Computed values

Crystal & Space group & System & Method & Remark & Atomic volume [Å³/atom] & experiment \\
\hline
BaIrO$_{6}$Pt & P312, trigonal & - & MACE-MPA-0 (machine-learned potential) & - & 15.9 & - \\
BaO$_{6}$SrZr$_{2}$ & Imm2, orthorhombic & +2% axial strain in the [100] direction & PET-MAD-S 1.6 (machine-learned potential) & - & 14.5 & - \\
Cd$_{5}$NiO$_{6}$ & P31m, trigonal & - & DFT-r2SCAN & - & 15.5 & - \\
CdMg$_{2}$Ni & Fm$\bar{3}$m, cubic & - & DFT (LDA) & - & 15.9 & - \\
RbCrSnSe4 & P1 & - & MACE-MPA-0 (machine-learned potential) & - & 30.2 & - \\
In3AlGa2N3Sb3 & P31m & - & DFT-r2SCAN & - & 21.7 & - \\
Al$_{2}$GaPd$_{3}$Zr$_{3}$ & Ama2, orthorhombic & - & SevenNet-l3i5 (machine-learned potential) & doubtful: it relaxed to a cell whose proportions differ from the given one's by over 8% & 18.0 & - \\
AgCr$_{6}$Se$_{8}$ & R$\bar{3}$, rhombohedral & - & DFT-r2SCAN & - & 18.3 & - \\
FeGa$_{5}$Zr & P4/mmm, tetragonal & - & DFT-r2SCAN & - & 15.9 & - \\
Ag$_{3}$Sn & P6$_{3}$/mmc, hexagonal & +1.6% equibiaxial strain in (10$\bar{1}$0) & DFT-r2SCAN & - & 19.1 & unstrained Ag3Sn (Pmmn): volume = 18.49 Å³/atom (diffraction) \\
Cu2HgGeSe2Te2 & Amm2 & +2.4% uniaxial strain along [100] & DFT-PBEsol & - & 25.6 & - \\
Cs2CoSeSF & Cm & +1% uniaxial strain along [11-20] & DFT-HSE06 & - & 23.4 & - \\
CdH$_{12}$O$_{9}$Te & R3, rhombohedral & under an applied pressure of 4.5 GPa & PET-MAD-S 1.6 (machine-learned potential) & - & 8.6 & - \\
Na2Hg2CaBi2 & R-3m & +2% biaxial strain in the (0001) plane & DFT-r2SCAN & - & 30.8 & - \\
IrTi$_{4}$Zr & C2/m, monoclinic & +1.5% equibiaxial strain in (001) & BEEF-vdW & - & 17.6 & - \\
MAX-phase CGaTi$_{2}$ & - & -2.4% axial strain in the [0001] direction & PET-OMAD-S (machine-learned potential) & - & 13.1 & - \\
vacancy-ordered double perovskite Cl$_{6}$Rb$_{2}$Sn & - & - & DFT-PBEsol & - & 28.3 & volume = 28.94 Å³/atom (diffraction) \\
Ca2CdTe3 & Immm & - & DFT (LDA) & - & 28.8 & - \\
AlB$_{2}$ & P6/mmm, hexagonal & - & DFT (LDA) & - & 8.2 & - \\
MnFePdNi5 & Amm2 & - & MACE-MPA-0 (machine-learned potential) & - & 12.0 & - \\
C$_{4}$H$_{21}$NO$_{6}$ & P2$_{1}$/m, monoclinic & under an applied pressure of 2 GPa & r2SCAN+D3(BJ) & - & 6.9 & C4H21NO6 (P21/m) at ambient pressure: volume = 8.27 Å³/atom (100 K, diffraction) \\
CsH$_{5}$O$_{8}$P$_{2}$ & P$\bar{1}$, triclinic & +3% equibiaxial strain in (100) & DFT-r2SCAN & - & 12.6 & unstrained CsH5O8P2 (P-1): volume = 12.22 Å³/atom (diffraction) \\
C22H24S4 & P-1 & - & r2SCAN+rVV10 & - & 9.8 & volume = 10.50 Å³/atom (293 K, diffraction) \\
Ti5Al2C3 & R-3m & - & MACE-MPA-0 (machine-learned potential) & - & 13.2 & - \\